Calculated properties

tetragonal Al<sub>2</sub>CoCu<sub>2</sub> (space group I4mm), cobalt-site manganese (Mn<sub>Co</sub>), 1 in 5 / PBEsol / density of states within about 0.4 eV of the Fermi level: 0.463 states/eV per atom / spin polarisation near the Fermi level: -4.86 % / net spin moment of the cell: 4.543 μB / largest spin moment on one atom: 2.951 μB
Rb2LiCrI6 (space group P-3m1), (10-10)-oriented surface, 13.6 Å slab / PBEsol / ionization energy: 5.19 eV
La2AsSb (space group P4/mmm), (110) surface, 9.4 Å film / r2SCAN / electron affinity: 3.82 eV
trigonal NbNi<sub>8</sub>Pt<sub>3</sub> (space group P3m1), neutral nickel vacancy (V<sub>Ni</sub>) (site 1 of 4), 36-atom cell, from the pure elements / PBEsol / formation energy: 1.14 eV
Sr3CaSn2O8 (space group Amm2) / PBEsol (remark: doubtful: the cell and its end members may not have kept one structure) / energy of mixing from Sr2SnO4 and Ca2SnO4 in the I4/mmm structure: 6.385 meV/atom
montroydite (HgO) (space group Pnma) / B1WC / calculated widest gap near the Fermi level: 2.402 eV / calculated gap between filled and empty levels: 2.402 eV; vs experiment: band gap 1.9 eV (powder)
YMnC2 (space group P63/mmc), (11-20) surface, 6.7 Å film / PBEsol / work function: 3.10 eV
Ca3Mg3In2 (space group P-62m), neutral In vacancy, 24-atom cell / HSE06 / density of states within about 0.4 eV of the Fermi level: 0.546 states/eV per atom
cubic Cl<sub>3</sub>Pb (space group Fm-3m) / HSE06 / electron effective mass: 0.24 electron masses
cubic AgGaMgPt (space group F-43m) / TM (remark: doubtful) / density of states within about 0.4 eV of the Fermi level: 0.325 states/eV per atom
orthorhombic MgPt<sub>3</sub> (space group Cmmm), platinum-site silver (Ag<sub>Pt</sub>) (next to 4 Mg and 8 Pt), 4.17% Ag / r²SCAN+SOC / density of states within about 0.4 eV of the Fermi level: 0.606 states/eV per atom
HfRh6Ga (space group P4/mmm) / rev-vdW-DF2 / density of states within about 0.4 eV of the Fermi level: 0.896 states/eV per atom
orthorhombic La<sub>7</sub>Sr (space group Immm), (0 1 0) slab, 11.4 Å film / r²SCAN+SOC / density of states within about 0.2 eV of the Fermi level: 1.398 states/eV per atom
triclinic HKSn (space group P-1), tin-site arsenic (As<sub>Sn</sub>), 1 in 12 / HSE06 / calculated widest gap near the Fermi level: 0.479 eV / calculated gap between filled and empty levels: 0.000 eV
tetragonal SnZr<sub>8</sub> (space group I4/mmm) / LDA (remark: doubtful: it includes the strain energy of another functional's geometry) / formation energy: -0.16 eV per atom
monoclinic Bi<sub>4</sub>Rh (space group C2/m), neutral rhodium vacancy (V<sub>Rh</sub>), 30-atom cell, Rh-rich / PET-OMAD-S (machine-learned potential) / formation energy: 1.08 eV
Ba2Mg6SiGe2 (space group Amm2) / LDA (remark: doubtful: it includes the strain energy of another functional's geometry) / formation energy: -0.33 eV per atom
monoclinic potassium nitrite (KNO<sub>2</sub>) (space group P2<sub>1</sub>/c), (0 0 1) slab, 13.4 Å film / LDA (remark: doubtful: it includes the strain energy of another functional's geometry) / surface energy: 0.18 J/m²
tetragonal RuSn<sub>2</sub> (space group I4/mcm) / r2SCAN / lattice constant a: 6.378 Å / lattice constant c: 5.776 Å; vs experiment: a = 6.389, c = 5.693 Å (diffraction)
tetragonal Mo<sub>3</sub>Nb<sub>2</sub>Ti (space group P4/mmm), (1 1 0) slab, 6.7 Å film / HSE06 / work function: 4.72 eV
tetragonal CuNiV<sub>2</sub> (space group P4/mmm), (1 1 0) slab, 5.3 Å film / HSE06 / density of states within about 0.2 eV of the Fermi level: 0.633 states/eV per atom
monoclinic Cu<sub>3</sub>NiPt<sub>2</sub> (space group C2/m) / HSE06 / density of states within about 0.2 eV of the Fermi level: 0.342 states/eV per atom
BaAlSiF (space group P4/nmm), (100) surface, 4.2 Å film / r2SCAN / electron affinity: 3.06 eV
monoclinic Al<sub>2</sub>Ca<sub>3</sub>Pt<sub>7</sub> (space group C2/m), neutral platinum vacancy (V<sub>Pt</sub>) (7-fold site), 36-atom cell, from the pure elements / r²SCAN+SOC (remark: doubtful: it includes the strain energy of another functional's geometry) / formation energy: 2.38 eV